Simulation summary

Within LDA (VWN), an IrCu(112̄0) slab (R3̄m, #166) (thickness t = 8.0 Å) (remark: doubtful: it includes the strain energy of another functional's geometry) is found to have a surface formation energy of 2.8 J m⁻². The (101) surface of CdIn2Se4 (I-42m) (15.9 Å film) was studied in HSE06@PBE, where its electron affinity χ equals 4.8 eV. In the lab, HfO2 (monoclinic, P21/c) shows a smallest direct gap of 5.61 eV (powder, 300 K, diffuse reflectance). Within PBEsol, t-HfO₂ is found to have a theoretical min. direct gap of 4.716 eV. GeSiO4 (Pmn21) was studied in HSE06@PBE, where its theoretical electronic band gap equals 4.7 eV. In the lab, CdH2O2 (Cm) shows a volume of 9.85 Å³/atom (diffraction). beta-CdH₂O₂ was studied in optB88-vdW, where its atomic volume equals 10 Å^3/atom. Within HSE06, Sc₃GaN₄ (Cmmm, #65) is found to have a theoretical electronic band gap of 1.5 eV. Within PBE, a Co₂Cu(100) slab (I4/mmm, #139) (thickness t = 6.4 Å) is found to have a DOS near E_F (about ±0.2 eV) of 0.936 states/eV per atom, a spin polarization P close to the Fermi level of -64.88 % and a maximum atom-resolved spin moment of 1.865 Bohr magnetons. The (100) surface of WMoSi4 (Cmmm) (4.5 Å film) was studied in PET-OMat-S (machine-learned potential), where its surface formation energy equals 2.0 J m⁻². Within PBE, a neutral K interstitial (Kᵢ) in KAu₄Sn₂ (I4/mcm, #140) (28-atom supercell) is found to have a displacement d_max of the most displaced host atom of 0.695 angstrom. A neutral P monovacancy (VP) in palmierite-type Sr₃P₂O₈ (52-atom supercell) was studied in PBEsol, where its net spin magnetisation per cell equals 1 Bohr magnetons and its maximum atom-resolved spin moment equals 0.215 Bohr magnetons. Within r²SCAN+D3(BJ), a two-dimensional (2D) nanosheet of beta-ZrNCl (1 monolayer) is found to have an electron affinity χ of 4.7 eV. Ga₅PAs₂Sb₂ (R3m, #160) was studied in PBEsol, where its atomic volume equals 24 Å^3/atom. Within PBE+D3, a Mg₃P₂(112̄0) slab (P3̄m1, #164) (thickness t = 12.4 Å) is found to have an electron affinity χ of 3.3 eV. Sc₂InGaO₆ (R3, #146) was studied in r²SCAN+rVV10, where its formation enthalpy equals -2.9 eV/atom. ZnCd₄S₄Te (I4̄m2, #119) was studied in Stillinger-Weber (force field), where its atomic volume equals 25 Å^3/atom. Within PET-OMat-S (machine-learned potential), a neutral Ga antisite on the S site (GaS) in a sheet of GaS (36-site supercell, μ_S at the S-rich limit) is found to have an E_f of 4.7 eV.